Simulation summary

formula, symmetry, case, functional, remark, result, lab value
ScB4N5, I-4m2, -, GGA-PBEsol, -, volume 7 Å³ per atom, -
MnCoAl, P4/nmm, -, HSE12, doubtful: it relaxed to a cell whose proportions differ from the given one's by over 8%, volume 15 Å³ per atom, -
InAlSb2, R3m, -, r2SCAN meta-GGA, -, lowest optical phonon at the zone centre (negative if imaginary) 31.33 cm⁻¹, -
Hf2SnPbO8, C2, -, r2SCAN meta-GGA, -, mean electron mass 0.47 electron masses, -
Ba4Au2CuAgAs4, Imm2, -, rMS-RPBEl, -, density of states within about 0.4 eV of the Fermi level 0.140 states/eV per atom, -
CsK2As, Fm-3m, -, GGA-PBEsol, -, energy of formation -0.3 eV per atom, -
InSb-IV, Cmcm, +2.4% axial strain in the [001] direction, GGA-PBEsol, -, volume 27 Å³ per atom, unstrained InSb (F-43m): volume 33.98 Å³/atom (diffraction)
Cs2AgAuTiS4, C222, under an applied pressure of 1 GPa, HSE06 hybrid DFT, -, calculated smallest direct gap 2.821 eV, -
K2PtCl6-type Rb2WCl6, -, -, r2SCAN meta-GGA, -, density 3.823 g/cm³; mean distance to the nearest neighbour 2.629 Å; lattice constant a 9.953 Å; mean distance from the W site to its 6 nearest neighbours 2.374 Å, "a = 10 Å (K2PtCl6 type, X-ray powder diffraction)"
Hg6S5Se, C2/m, -, HSE06 hybrid DFT, -, volume 21 Å³ per atom, -
PtAg2Cu4, I4/mmm, -, r2SCAN meta-GGA, -, resistivity from phonons at 300 K (in the basal plane) 6.045 μΩ cm; resistivity from phonons at 300 K (along c) 5.627 μΩ cm; electron-phonon coupling constant λ 0.188; electrons' mean free path at 300 K 20.66 nm, -
Ti2WAl5, Pmm2, -, r2SCAN meta-GGA, -, density of states within about 0.2 eV of the Fermi level 0.520 states/eV per atom, -
Hf2TiSe4Te2, P3m1, -, r2SCAN meta-GGA, -, density of states within about 0.2 eV of the Fermi level 0.217 states/eV per atom, -
cubic BN, -, -0.5% isotropic strain within the (111) plane, PET-OMAD-S (machine-learned potential), -, mean lattice thermal conductivity at 300 K 860.1 W/(m K); lattice thermal conductivity across the c axis at 300 K 862.7 W/(m K); lattice thermal conductivity along the c axis at 300 K 854.9 W/(m K); mean lattice thermal conductivity at 300 K with a single isotope of each element 1627 W/(m K), "unstrained BN (cubic, F-43m): thermal conductivity 6 W/(cm K) (300 K), thermal conductivity 6 W/(cm K) (polycrystal)"
Cr3ReFe2Al2, Fmmm, -, AM05, -, density of states within about 0.4 eV of the Fermi level 0.993 states/eV per atom, -
Cu2HgSnS2Te2, Fmm2, -, HISS, doubtful, calculated band gap 0.8 eV, -
Zr2Zn2GaSn, P-6m2, lattice parameters set to Zr2Zn2GaAl values, HSE06 hybrid DFT, -, calculated band gap 0.0 eV, -
VPt3, Pm-3m, -, WC, -, density of states within about 0.4 eV of the Fermi level 1.053 states/eV per atom; spin polarisation near the Fermi level 65.38 %; largest spin moment on one atom 1.424 μB, "VPt3 (phase not stated): ordered moment 1 μB (for V, 1.7 K, atomically ordered)"
La3Y3Au4Zn2, I4/mmm, -, r²SCAN+SOC, -, density of states within about 0.4 eV of the Fermi level 0.701 states/eV per atom; energy of mixing from Y3Au2Zn and La3Au2Zn in the P4/mmm structure 25.21 meV/atom, -
ZrRuAg2, I4/mmm, -, HSE06 hybrid DFT, -, energy of formation -0.1 eV per atom, -
ScGaAl2N4, Pmm2, -, PET-OMAD-S (machine-learned potential), -, bulk modulus 176 GPa, -
SnGe6Si, I-4, +1% isotropic strain within the (001) plane, SevenNet-0 (machine-learned potential), -, volume 25 Å³ per atom, -
Co2HfSi2, I4/mmm, -, r²SCAN+rVV10, -, volume 13 Å³ per atom, -
MnCr2S4, P-1, lattice parameters set to MnCr2Se4 values, HSEsol, doubtful, largest spin moment on one atom 4.601 μB, "unstrained MnCr2S4 (Fd-3m): ordered moment 4.7 μB (powder, for Mn, 4.2 K, neutron diffraction)"
Zr2S2SeTe, P3m1, +0.5% isotropic strain within the (0001) plane, HSE06+D3(BJ), -, volume 24 Å³ per atom, -
LiLuSTe, P3m1, -, WC, -, calculated smallest direct gap 2.482 eV, -
LiBiTe2, R-3m, -, GGA-PBEsol, -, lowest optical phonon at the zone centre (negative if imaginary) 64.00 cm⁻¹, -
SnS2, R-3m, +0.8% isotropic strain within the (0001) plane, rVV10, -, calculated smallest direct gap 0.982 eV, "unstrained SnS2 (CdI2 type, P-3m1): smallest direct gap 2.88 eV (single crystal, forbidden direct transitions, optical absorption)"
Y3Pt2CuAl3, P-62m, -, MACE-MPA-0 (machine-learned potential), -, lowest optical phonon at the zone centre (negative if imaginary) 73.52 cm⁻¹, -
NaSbTi2O6, C2/m, -, GGA-PBEsol, -, transverse speed of sound in a polycrystal 3.197 km/s; elastic Debye temperature 433.5 K, -
LiSeAsS, Pm, -, r2SCAN meta-GGA, -, mean electron mass 0.11 electron masses, -
chalcopyrite MgSnP2, -, +3.6% axial strain in the [110] direction, GGA-PBEsol, doubtful, mean electronic relative permittivity 9.550; long-wavelength refractive index (mean over directions) 3.090, -